HgSn3SbP [P21/m], (010) surface, 6.0 Å film; HSE06; calculated bandgap 0.00 eV
Ti2Co (001) [#139], thickness t = 9.5 Å; HSE06; calculated bandgap 0.00 eV [expt.: bulk Ti2Co (Fd-3m): band gap = 0 eV (a metal, no gap)]
ordered In0.75Ga0.25Te (11-20) [#166], thickness t = 10.7 Å; HSE06 (remark: doubtful: the smearing may have much effect on the result); calculated bandgap 0.00 eV
zircon ScVO4; AM05; calculated bandgap 2.53 eV [expt.: optical gap = 3.49 eV (77 K, lowest band of the luminescence excitation spectrum)]